Computed values

compound & symmetry & case & theory & remark & result & measured \\
\hline
orthorhombic Al4 Ba1 Pb1 Se4 Te4 & C222 & - & HSE12 & - & calculated bandgap energy 2.79 eV & - \\
FeCu3C6N6 & P-31m & - & r2SCAN & doubtful: the cells may be in different spin or electronic states, so their differences needn't come from the stated change & DOS within ~0.4 eV of EF 0.366 states/eV per atom; electron spin polarization in an energy window around EF -69.84 %; largest on-site spin moment 0.514 μ_B & - \\
orthorhombic Co1 In2 & Fddd & at 7.5 GPa & r2SCAN & - & unit-cell edge length a 5.077 Å; unit-cell edge length b 9.228 Å; lattice parameter c 17.31 Å; calculated density 9.452 g/cm^3; avg. NN distance rNN 2.608 Å; min. Co–1NN distance 2.597 Å & Co1 In2 (CuMg2 type, Fddd) at ambient pressure: density 8.68 g/cm³; Co1 In2 (Fddd): a = 5.3, b = 9.405, c = 17.858 Å (295 K, X-ray diffraction, on the paper's own axes) \\
cubic Al1 Fe1 Ru2 & Fm-3m & +1.6% biaxial strain in the (110) plane & r2SCAN & not the ground state & magnetic moment 0.81 μB/atom & - \\
cubic Cl6 Cs2 Na1 Ti1 & Fm-3m & at 3 GPa & r2SCAN & doubtful: the average over energy may be far from the value at the Fermi level itself, and can even change the other way & DOS within ~0.2 eV of EF 0.725 states/eV per atom & - \\
BaLi4Se3 & Cmcm & - & MACE-MPA-0 (machine-learned potential) & - & lowest q = 0 optical phonon frequency ν_opt (minus sign if imaginary) 50.64 cm⁻¹ & - \\
Ru3Co2Rh3 & Pmm2 & at 7.5 GPa & PBEsol & - & unit-cell edge length a 2.637 Å; unit-cell edge length b 4.149 Å; lattice parameter c 9.059 Å; calculated density 12.22 g/cm^3; avg. NN distance rNN 2.558 Å; min. Ru–1NN distance 2.536 Å & - \\
cubic Ir1 Lu2 Ru1 & Fm-3m & - & MACE-MPA-0 (machine-learned potential) & - & G_Hill 63.34 GPa; E_Hill 164.6 GPa; elastic stiffness constant C11 232.0 GPa; elastic stiffness constant C12 89.34 GPa; elastic stiffness constant C44 58.51 GPa; Hill-averaged Poisson ratio 0.300 & - \\
orthorhombic Cu1 Ni2 Ti5 & Imm2 & - & PBEsol & - & E_f -0.14 eV per atom & - \\
ZrTiSi & P-62m & - & PBEsol & - & cell volume per atom 17.2 Å3/atom & - \\
tetragonal Br1 Ca2 Cr1 O3 & P4/nmm & - & optB86b-vdW & not the ground state; doubtful: it includes the strain energy of another functional's geometry & E_f -2.66 eV per atom & - \\
rhombohedral Au3 Sn4 & R-3m & - & LDA & doubtful: it includes the strain energy of another functional's geometry & E_f -0.11 eV per atom & - \\
rhombohedral In1 Sc2 Se1 & R-3m & +3% uniaxial strain along [11-20] & PBEsol & - & DOS within ~0.2 eV of EF 0.559 states/eV per atom; Fermi-surface average of vF 3.775 10⁵ m/s; ΔE vs. the undeformed cell 4.014 meV/atom; uniaxial stress (tension positive) 1.930 GPa & - \\
tetragonal Au1 Cu5 P1 & P4/mmm & - & r2SCAN & - & DOS within ~0.2 eV of EF 0.356 states/eV per atom & - \\
tetragonal Ge2 Ni1 & I4/mmm & - & RPA@r²SCAN & - & E_f 0.26 eV per atom & - \\
AuBe5-type UNi5 & - & +2% biaxial strain in the (001) plane & B3LYP+SOC & - & ΔE vs. the undeformed cell 6.799 meV/atom; avg. in-plane stress (+ = tension) 4.051 GPa & - \\
orthorhombic Na2FeC5N6H4O3 & Pnnm & - & LDA & - & conduction-band effective mass 9.07 mₑ & - \\
rhombohedral In1 Te6 Y3 & R3m & on the lattice of Bi3InTe6 & HSE06+D3(BJ) & - & calculated minimum direct band gap 1.552 eV & - \\
C6H4Br2O2S & Pc & +1% biaxial strain in the (001) plane & r²SCAN+D3(BJ) & - & conduction-band effective mass 0.99 mₑ & - \\
monoclinic Li1 Lu2 Nb1 O6 & P2_1/c & - & PBEsol & - & E_f -3.10 eV per atom & - \\
ZrTiSe2Te2 & P3m1 & at 4.5 GPa & optB88-vdW & - & DOS within ~0.2 eV of EF 0.343 states/eV per atom & - \\
orthorhombic Pt5 Zn3 & Cmmm & - & PBEsol & - & E_f -0.44 eV per atom & - \\
monoclinic ordered Ba0.5Sr0.5O2 & C2/m & - & PBEsol & - & n(193 nm) 2.281; extinction coefficient at 193 nm 0.534; orientationally averaged refractive index in the long-wavelength limit 1.900 & - \\
MgCdGe & F-43m & +1.5% uniaxial strain along [111] & MS0 & - & ΔE vs. the undeformed cell 0.852 meV/atom; uniaxial stress (tension positive) 0.943 GPa & - \\
orthorhombic Be1 Hg3 S2 Se2 & Cmm2 & - & HSE06 & - & calculated minimum direct band gap 1.170 eV & - \\
hexagonal F6 Mg2 Sn1 & P-62m & +1% uniaxial strain along [0001], other dimensions held & PBEsol & - & total (electronic + ionic) dielectric constant 13.7 & - \\
orthorhombic Mo1 Nb2 S8 Zr1 & Imm2 & - & r²SCAN+D3(BJ) & - & E_f -1.24 eV per atom & - \\
Hf3VO8 & P-4m2 & - & SCAN & - & calculated bandgap energy 0.00 eV & - \\
rhombohedral Al1 Hf3 Ru4 & R-3m & - & HSE06 & - & elastic stiffness constant C33 348.7 GPa; elastic stiffness constant C44 121.7 GPa; Hill-averaged Poisson ratio 0.279; isotropic aggregate VP 5.395 km/s; vt (polycrystal) 2.987 km/s; Debye temperature from elastic constants 393.9 K & - \\
tetragonal Cr1 Si2 & P4/mmm & - & PBEsol & not the ground state & Debye temperature from elastic constants 606.0 K & Cr1 Si2 (P6222): Debye temperature 793 K (single crystal, from elastic constants, from the single-crystal elastic constants of Nakamura) \\
hexagonal C2 Ga1 Mo3 & P6_3/mmc & - & HSE06 & - & DOS within ~0.4 eV of EF 0.539 states/eV per atom & - \\
triclinic C16H30Si2 & P-1 & at 1 GPa & r²SCAN+D3(BJ) & - & lowest q = 0 optical phonon frequency ν_opt (minus sign if imaginary) 59.13 cm⁻¹ & - \\